{"compound": "LiAl7", "space_group": "P-6m2", "method": "DFT-PBEsol", "electronic DOS in a window of about ±0.2 eV centered on the Fermi energy [states/eV per atom]": 0.378}
{"compound": "FeZn3Ni3Ge", "space_group": "P4mm", "method": "DFT-PBEsol", "electronic DOS in a window of about ±0.2 eV centered on the Fermi energy [states/eV per atom]": 0.688, "spin polarization ratio near the Fermi energy [%]": -30.35, "maximum local spin moment [μB]": 2.399}
{"compound": "trigonal WTiC", "space_group": "P3m1", "system": "-1% biaxial strain in the (10-10) plane", "method": "DFT-PBEsol", "electronic DOS in a window of about ±0.2 eV centered on the Fermi energy [states/eV per atom]": 0.363, "avg. Fermi velocity v_F [10⁵ m/s]": 2.253, "total energy per atom referenced to zero strain [meV atom⁻¹]": 3.945, "half-trace of the in-plane stress tensor (compression negative) [GPa]": -4.913}
{"compound": "cubic arsenic", "space_group": "Pm-3m", "method": "r²SCAN+D3(BJ)", "electronic DOS in a window of about ±0.2 eV centered on the Fermi energy [states/eV per atom]": 0.394, "avg. Fermi velocity v_F [10⁵ m/s]": 16.45}
{"compound": "tetragonal Al2CuAg2Ir", "space_group": "P-4m2", "method": "DFT-PBEsol", "electronic DOS in a window of about ±0.2 eV centered on the Fermi energy [states/eV per atom]": 0.343}
{"compound": "B2 HfRu", "space_group": "Pm-3m", "method": "DFT-PBEsol", "electronic DOS in a window of about ±0.2 eV centered on the Fermi energy [states/eV per atom]": 0.228, "avg. Fermi velocity v_F [10⁵ m/s]": 7.339}
{"compound": "hexagonal trinickel aluminide", "space_group": "P-6m2", "method": "DFT-PBE", "electronic DOS in a window of about ±0.2 eV centered on the Fermi energy [states/eV per atom]": 1.245, "avg. Fermi velocity v_F [10⁵ m/s]": 2.263, "spin polarization ratio near the Fermi energy [%]": -35.60, "maximum local spin moment [μB]": 0.378, "measured": "Ni3Al (cubic Cu3Au type (L1_2), Pm-3m): ordered moment = 0.075 μB (for Ni, magnetisation)"}
{"compound": "monoclinic NiCoFe4", "space_group": "Pm", "method": "DFT-PBE", "electronic DOS in a window of about ±0.2 eV centered on the Fermi energy [states/eV per atom]": 0.905, "spin polarization ratio near the Fermi energy [%]": -32.30, "maximum local spin moment [μB]": 2.541}
{"compound": "TaWTe4", "space_group": "P-6m2", "method": "DFT-PBE", "electronic DOS in a window of about ±0.2 eV centered on the Fermi energy [states/eV per atom]": 0.541}
{"compound": "orthorhombic Zr2NbScH6", "space_group": "Amm2", "system": "at 1.5 GPa", "method": "DFT-PBE", "electronic DOS in a window of about ±0.2 eV centered on the Fermi energy [states/eV per atom]": 0.563}
{"compound": "trigonal Hf3Se4Te2", "space_group": "P-3m1", "method": "PBE+D3(BJ)", "electronic DOS in a window of about ±0.2 eV centered on the Fermi energy [states/eV per atom]": 0.205}
{"compound": "cubic Al2Ni", "space_group": "Fm-3m", "method": "WC", "electronic DOS in a window of about ±0.2 eV centered on the Fermi energy [states/eV per atom]": 0.431, "avg. Fermi velocity v_F [10⁵ m/s]": 8.935}
{"compound": "hexagonal Pd6InBBi", "space_group": "P-6", "system": "on the lattice of Pd6AlBBi", "method": "LAK", "electronic DOS in a window of about ±0.2 eV centered on the Fermi energy [states/eV per atom]": 0.295}
{"compound": "tetragonal PdPt6Li", "space_group": "P4/mmm", "system": "-3% uniaxial strain along [001], other dimensions held", "method": "DFT-PBEsol", "electronic DOS in a window of about ±0.2 eV centered on the Fermi energy [states/eV per atom]": 0.950, "total energy per atom referenced to zero strain [meV atom⁻¹]": 14.13, "σ (uniaxial, tension positive) [GPa]": -10.78}
{"compound": "orthorhombic AlCu2Ag2", "space_group": "Immm", "method": "DFT (LDA)", "electronic DOS in a window of about ±0.2 eV centered on the Fermi energy [states/eV per atom]": 0.274}
{"compound": "TiZrS2Se2", "space_group": "P-3m1", "method": "DFT (LDA)", "remark": "doubtful", "electronic DOS in a window of about ±0.2 eV centered on the Fermi energy [states/eV per atom]": 0.250}
{"compound": "rhodium", "method": "DFT-PBE", "electronic DOS in a window of about ±0.2 eV centered on the Fermi energy [states/eV per atom]": 1.371, "avg. Fermi velocity v_F [10⁵ m/s]": 5.839, "modulus of rigidity (Hill average) [GPa]": 153.5, "modulus of elasticity (Hill average) [GPa]": 384.5, "C11 [GPa]": 412.7, "C12 [GPa]": 182.0, "measured": "shear modulus = 150 GPa (298 K), Young's modulus = 379 GPa (fcc, 293 K), C11 = 412.6 GPa (single crystal, 300 K), C12 = 194 GPa (single crystal)"}
{"compound": "RhCo", "space_group": "P-6m2", "method": "MS2", "electronic DOS in a window of about ±0.2 eV centered on the Fermi energy [states/eV per atom]": 0.914, "avg. Fermi velocity v_F [10⁵ m/s]": 4.102, "spin polarization ratio near the Fermi energy [%]": -41.78, "maximum local spin moment [μB]": 2.107}
{"compound": "rhombohedral SnPbGe2", "space_group": "R3m", "method": "SCAN", "electronic DOS in a window of about ±0.2 eV centered on the Fermi energy [states/eV per atom]": 0.124}
{"compound": "tetragonal Ga2Sc2Li", "space_group": "P4/mbm", "system": "+1.2% biaxial strain in the (100) plane", "method": "DFT-PBE", "electronic DOS in a window of about ±0.2 eV centered on the Fermi energy [states/eV per atom]": 0.759, "total energy per atom referenced to zero strain [meV atom⁻¹]": 1.687, "half-trace of the in-plane stress tensor (compression negative) [GPa]": 1.257}
{"compound": "trigonal CoFe5", "space_group": "P-3m1", "system": "-0.8% biaxial strain in the (0001) plane", "method": "DFT-PBE", "electronic DOS in a window of about ±0.2 eV centered on the Fermi energy [states/eV per atom]": 1.404, "spin polarization ratio near the Fermi energy [%]": 12.29, "maximum local spin moment [μB]": 2.051, "total energy per atom referenced to zero strain [meV atom⁻¹]": 1.719, "half-trace of the in-plane stress tensor (compression negative) [GPa]": -3.083}
{"compound": "trigonal TiHf2Se4Te2", "space_group": "P3m1", "system": "on the lattice of Hf2ZrSe4Te2", "method": "DFT (LDA)", "electronic DOS in a window of about ±0.2 eV centered on the Fermi energy [states/eV per atom]": 0.337}
{"compound": "half-Heusler BiCuMg", "system": "+2.25% biaxial strain in the (110) plane, other dimensions held", "method": "revPBE", "electronic DOS in a window of about ±0.2 eV centered on the Fermi energy [states/eV per atom]": 0.207, "avg. Fermi velocity v_F [10⁵ m/s]": 7.519}
{"compound": "trigonal Co3NiSiPb", "space_group": "P3m1", "system": "-1.5% uniaxial strain along [0001], other dimensions held", "method": "DFT-PBEsol", "electronic DOS in a window of about ±0.2 eV centered on the Fermi energy [states/eV per atom]": 1.215, "spin polarization ratio near the Fermi energy [%]": -40.15, "maximum local spin moment [μB]": 0.753, "total energy per atom referenced to zero strain [meV atom⁻¹]": 1.307, "σ (uniaxial, tension positive) [GPa]": -1.645}
{"compound": "rock salt nickel oxide", "system": "-2.4% biaxial strain in the (001) plane", "method": "DFT-PBE", "remark": "doubtful", "electronic DOS in a window of about ±0.2 eV centered on the Fermi energy [states/eV per atom]": 0.942, "avg. Fermi velocity v_F [10⁵ m/s]": 4.089, "total energy per atom referenced to zero strain [meV atom⁻¹]": 26.91, "half-trace of the in-plane stress tensor (compression negative) [GPa]": -3.352}
{"compound": "inverse perovskite InLa3N", "system": "-3% biaxial strain in the (001) plane, other dimensions held", "method": "DFT-r2SCAN", "electronic DOS in a window of about ±0.2 eV centered on the Fermi energy [states/eV per atom]": 0.441, "total energy per atom referenced to zero strain [meV atom⁻¹]": 28.54, "half-trace of the in-plane stress tensor (compression negative) [GPa]": -5.959}
{"compound": "orthorhombic Sn2NiAu2Pd3", "space_group": "Pmm2", "method": "rVV10", "electronic DOS in a window of about ±0.2 eV centered on the Fermi energy [states/eV per atom]": 0.484}
{"compound": "monoclinic NbZr2CN2", "space_group": "Pm", "method": "DFT-PBEsol", "electronic DOS in a window of about ±0.2 eV centered on the Fermi energy [states/eV per atom]": 0.538}
{"compound": "LiGa3", "space_group": "Pm-3m", "method": "LDA (VWN)", "electronic DOS in a window of about ±0.2 eV centered on the Fermi energy [states/eV per atom]": 0.351}
{"compound": "rock salt chromium nitride", "method": "DFT-PBEsol", "remark": "not the ground state", "electronic DOS in a window of about ±0.2 eV centered on the Fermi energy [states/eV per atom]": 1.259, "avg. Fermi velocity v_F [10⁵ m/s]": 2.161, "spin polarization ratio near the Fermi energy [%]": 69.02, "maximum local spin moment [μB]": 2.216, "measured": "ordered moment = 2.4 μB (for Cr, in the orthorhombic phase below the Néel point, by neutron diffraction)"}
{"compound": "rhombohedral GeBi2Se2Te2", "space_group": "R-3m", "method": "WC", "electronic DOS in a window of about ±0.2 eV centered on the Fermi energy [states/eV per atom]": 0.410}
{"compound": "SrTi3O6", "space_group": "P4/mmm", "method": "vdW-DF-cx", "electronic DOS in a window of about ±0.2 eV centered on the Fermi energy [states/eV per atom]": 0.415, "spin polarization ratio near the Fermi energy [%]": 72.60, "maximum local spin moment [μB]": 1.602}